{"compound": "triclinic CoSnCl5F", "space_group": "P1", "system": "at 1 GPa", "method": "hybrid DFT (HSE06)", "a-axis lattice constant [Å]": 5.971, "unit-cell edge length b [Å]": 6.004, "c-axis lattice parameter [Å]": 6.363, "crystallographic density Dx [g cm⁻³]": 3.630, "mean nearest-neighbour distance [Å]": 2.292, "minimum first-shell coordination distance d_min of Co [Å]": 2.093}
{"compound": "rhombohedral Ga3AlP3As", "space_group": "R3m", "method": "DFT (r2SCAN)", "a-axis lattice constant [Å]": 3.896, "c-axis lattice parameter [Å]": 38.19, "crystallographic density Dx [g cm⁻³]": 4.010, "mean nearest-neighbour distance [Å]": 2.372}
{"compound": "A15 V3Si", "space_group": "Pm-3n", "system": "-0.8% uniaxial strain along [111]", "method": "DFT (r2SCAN)", "a-axis lattice constant [Å]": 4.675, "crystallographic density Dx [g cm⁻³]": 5.880, "mean nearest-neighbour distance [Å]": 2.406, "minimum first-shell coordination distance d_min of Si [Å]": 2.612, "longest Si–neighbour distance in the first coordination sphere [Å]": 2.615, "strain averaged over the two transverse directions [%]": 0.303, "experiment": "unstrained V3Si (A15, Pm-3n): a = 4.722 Å (with 0.25% Fe, Mn); unstrained V3Si (Pm-3n): density 5.67 g/cm³ (X-ray)"}
{"compound": "rhombohedral CdAl4As4S", "space_group": "R3m", "method": "DFT (r2SCAN)", "a-axis lattice constant [Å]": 4.029, "c-axis lattice parameter [Å]": 49.66, "crystallographic density Dx [g cm⁻³]": 3.940, "mean nearest-neighbour distance [Å]": 2.433}
{"compound": "tetragonal CaSn2Sb", "space_group": "P4/mmm", "method": "DFT (r2SCAN)", "a-axis lattice constant [Å]": 4.641, "c-axis lattice parameter [Å]": 5.026, "crystallographic density Dx [g cm⁻³]": 6.126, "mean nearest-neighbour distance [Å]": 3.281, "minimum first-shell coordination distance d_min of Ca [Å]": 3.281, "longest Ca–neighbour distance in the first coordination sphere [Å]": 3.420}
{"compound": "rhombohedral Ga3Al2Sb5", "space_group": "R3m", "method": "DFT (r2SCAN)", "a-axis lattice constant [Å]": 4.352, "c-axis lattice parameter [Å]": 53.22, "crystallographic density Dx [g cm⁻³]": 4.975, "mean nearest-neighbour distance [Å]": 2.660}
{"compound": "Cu2Al3", "space_group": "P-3m1", "method": "DFT (r2SCAN)", "a-axis lattice constant [Å]": 4.101, "c-axis lattice parameter [Å]": 4.991, "crystallographic density Dx [g cm⁻³]": 4.751, "mean nearest-neighbour distance [Å]": 2.456, "experiment": "a = 4.106, c = 5.094 Å (powder)"}
{"compound": "trigonal KLiBe2P2", "space_group": "P-3m1", "method": "DFT (r2SCAN)", "a-axis lattice constant [Å]": 3.682, "c-axis lattice parameter [Å]": 8.764, "crystallographic density Dx [g cm⁻³]": 2.034, "mean nearest-neighbour distance [Å]": 2.430}
{"compound": "trigonal CsTiO6Cl", "space_group": "P312", "system": "+1.2% biaxial strain in the (0001) plane", "method": "DFT (r2SCAN)", "a-axis lattice constant [Å]": 4.957, "c-axis lattice parameter [Å]": 6.649, "crystallographic density Dx [g cm⁻³]": 3.665, "mean nearest-neighbour distance [Å]": 1.864, "minimum first-shell coordination distance d_min of Cl [Å]": 1.681, "longest Cl–neighbour distance in the first coordination sphere [Å]": 1.681}
{"compound": "trigonal GeS", "space_group": "P3m1", "method": "r2SCAN+rVV10", "a-axis lattice constant [Å]": 3.465, "c-axis lattice parameter [Å]": 4.532, "crystallographic density Dx [g cm⁻³]": 3.689, "mean nearest-neighbour distance [Å]": 2.413, "minimum first-shell coordination distance d_min of Ge [Å]": 2.413, "longest Ge–neighbour distance in the first coordination sphere [Å]": 2.413, "experiment": "GeS (amorphous): density 3.31 g/cm³ (red-brown form, specific gravity)"}
{"compound": "monoclinic Cs4AuCuAs2", "space_group": "C2/m", "method": "DFT (r2SCAN)", "a-axis lattice constant [Å]": 7.794, "unit-cell edge length b [Å]": 11.20, "c-axis lattice parameter [Å]": 6.572, "crystallographic density Dx [g cm⁻³]": 5.454, "mean nearest-neighbour distance [Å]": 3.009, "interaxial angle β in the conventional cell [°]": 90.85}
{"compound": "tetragonal LaPdHgGa2", "space_group": "I-4m2", "method": "DFT (r2SCAN)", "a-axis lattice constant [Å]": 4.476, "c-axis lattice parameter [Å]": 10.46, "crystallographic density Dx [g cm⁻³]": 9.271, "mean nearest-neighbour distance [Å]": 2.721}
{"compound": "orthorhombic In2Al2NP3", "space_group": "Amm2", "method": "DFT (r2SCAN)", "a-axis lattice constant [Å]": 3.891, "unit-cell edge length b [Å]": 7.636, "c-axis lattice parameter [Å]": 10.79, "crystallographic density Dx [g cm⁻³]": 4.046, "mean nearest-neighbour distance [Å]": 2.221, "minimum first-shell coordination distance d_min of Al [Å]": 1.943}
{"compound": "tetragonal AgCu8", "space_group": "I4/mmm", "system": "+0.8% biaxial strain in the (001) plane", "method": "DFT (r2SCAN)", "a-axis lattice constant [Å]": 2.666, "c-axis lattice parameter [Å]": 30.84, "crystallographic density Dx [g cm⁻³]": 9.341, "mean nearest-neighbour distance [Å]": 2.515, "minimum first-shell coordination distance d_min of Ag [Å]": 2.666, "longest Ag–neighbour distance in the first coordination sphere [Å]": 2.734}
{"compound": "tetragonal FeCu2Ga4", "space_group": "I4/mmm", "method": "DFT (r2SCAN)", "a-axis lattice constant [Å]": 4.027, "c-axis lattice parameter [Å]": 11.96, "crystallographic density Dx [g cm⁻³]": 7.910, "mean nearest-neighbour distance [Å]": 2.445, "minimum first-shell coordination distance d_min of Ga [Å]": 2.416, "longest Ga–neighbour distance in the first coordination sphere [Å]": 2.847}
{"compound": "orthorhombic TaPt", "space_group": "Cmcm", "method": "DFT (r2SCAN)", "a-axis lattice constant [Å]": 2.802, "unit-cell edge length b [Å]": 10.37, "c-axis lattice parameter [Å]": 4.572, "crystallographic density Dx [g cm⁻³]": 18.81, "mean nearest-neighbour distance [Å]": 2.723, "minimum first-shell coordination distance d_min of Ta [Å]": 2.723}
{"compound": "In2Ga3As2Sb3", "space_group": "R3m", "system": "+0.5% biaxial strain in the (10-10) plane", "method": "DFT (r2SCAN)", "a-axis lattice constant [Å]": 4.323, "c-axis lattice parameter [Å]": 53.47, "crystallographic density Dx [g cm⁻³]": 5.465, "mean nearest-neighbour distance [Å]": 2.607, "minimum first-shell coordination distance d_min of Sb [Å]": 2.652, "longest Sb–neighbour distance in the first coordination sphere [Å]": 2.844}
{"compound": "AgAuS2", "space_group": "C2/m", "system": "+1% uniaxial strain along [100]", "method": "r2SCAN+D3(BJ)", "a-axis lattice constant [Å]": 7.597, "unit-cell edge length b [Å]": 3.518, "c-axis lattice parameter [Å]": 6.562, "crystallographic density Dx [g cm⁻³]": 7.619, "mean nearest-neighbour distance [Å]": 2.391, "minimum first-shell coordination distance d_min of Ag [Å]": 2.442}
{"compound": "orthorhombic Mg2InHf3Ir6", "space_group": "Immm", "method": "DFT (r2SCAN)", "a-axis lattice constant [Å]": 4.418, "unit-cell edge length b [Å]": 6.690, "c-axis lattice parameter [Å]": 13.25, "crystallographic density Dx [g cm⁻³]": 15.70, "mean nearest-neighbour distance [Å]": 2.749}
{"compound": "rhombohedral GeBi2Se4", "space_group": "R-3m", "method": "r2SCAN+rVV10", "a-axis lattice constant [Å]": 4.090, "c-axis lattice parameter [Å]": 39.17, "crystallographic density Dx [g cm⁻³]": 7.079, "mean nearest-neighbour distance [Å]": 2.836, "minimum first-shell coordination distance d_min of Se [Å]": 2.829, "longest Se–neighbour distance in the first coordination sphere [Å]": 3.079}
{"compound": "In2TiF6", "space_group": "C2/m", "method": "DFT (PBEsol)", "a-axis lattice constant [Å]": 6.669, "unit-cell edge length b [Å]": 7.508, "crystallographic density Dx [g cm⁻³]": 4.156, "mean nearest-neighbour distance [Å]": 2.014, "interaxial angle β in the conventional cell [°]": 112.2, "minimum first-shell coordination distance d_min of Ti [Å]": 1.865}
{"compound": "monoclinic CrCuTe4", "space_group": "P2/m", "system": "+1.5% biaxial strain in the (100) plane", "method": "DFT (r2SCAN)", "a-axis lattice constant [Å]": 5.597, "unit-cell edge length b [Å]": 4.028, "c-axis lattice parameter [Å]": 7.346, "crystallographic density Dx [g cm⁻³]": 6.276, "mean nearest-neighbour distance [Å]": 2.670, "minimum first-shell coordination distance d_min of Cu [Å]": 2.582}
{"compound": "orthorhombic SnO", "space_group": "Pca21", "system": "at 6 GPa", "method": "r2SCAN+rVV10", "a-axis lattice constant [Å]": 5.243, "unit-cell edge length b [Å]": 5.471, "c-axis lattice parameter [Å]": 4.320, "crystallographic density Dx [g cm⁻³]": 7.221, "mean nearest-neighbour distance [Å]": 2.118, "minimum first-shell coordination distance d_min of Sn [Å]": 2.118, "experiment": "SnO (tetragonal, P4/nmm) at ambient pressure: density 6.45 g/cm³ (298 K)"}
{"compound": "rhombohedral Mg2Cd2HgTe5", "space_group": "R3m", "method": "DFT (r2SCAN)", "a-axis lattice constant [Å]": 4.620, "c-axis lattice parameter [Å]": 56.34, "crystallographic density Dx [g cm⁻³]": 5.320, "mean nearest-neighbour distance [Å]": 2.817}